AgCuIn2S2Te2 [C2, monoclinic] | DFT (PBEsol) | enthalpy of formation: -0.3 eV/atom
La4In4SeS [C2/m] | r2SCAN meta-GGA | enthalpy of formation: -1.3 eV/atom
rhombohedral Al4C3 [R-3m] | evGW0@r²SCAN | computed energy band gap: 2.1 eV [experiment: band gap 2.3 eV (single crystal, optical absorption)]
NaO [P6_3/mmc, hexagonal] | DFT-LDA | ε(0): 6
Mg2CdZnSe4 [P-4m2, tetragonal], under biaxial strain of -2% in the (110) plane | r²SCANh | computed minimum direct band gap: 2.757 eV
rhombohedral LaFeO3 [R-3c, rhombohedral] | DFT (PBEsol) | density of electronic states g(E) within roughly 0.2 eV on either side of the Fermi level: 0.534 states/eV per atom | spin polarisation in the vicinity of the Fermi level: -62.51 % | largest local magnetic moment (spin contribution): 2.499 μ_B [experiment: LaFeO3 (Pnma): ordered moment 4 μB (for Fe, 290 K, neutron powder diffraction)]
Co3Al [Fm-3m] | optPBE-vdW | magnetization M: 1.0 μ_B/atom
Na2LiAc3Sb3H3 [R32, rhombohedral] | DFT (PBEsol) (remark: doubtful) | ε(0): 23
V3WRu2 [P4/mmm, tetragonal] | DFT-LDA | density of electronic states g(E) within roughly 0.2 eV on either side of the Fermi level: 0.957 states/eV per atom
Cu4Fe2SiGeS8 [Pm, monoclinic] | DFT (PBEsol) | enthalpy of formation: -0.4 eV/atom
Sr2NiAuP2 [P-6m2, hexagonal] | PET-OMat-S (machine-learned potential) (remark: without LO-TO splitting) | maximum zone-center phonon frequency (no LO-TO splitting): 291 cm⁻¹
Pt3AuZn2 [P4/mmm] | HSE06 hybrid DFT | computed energy band gap: 0.0 eV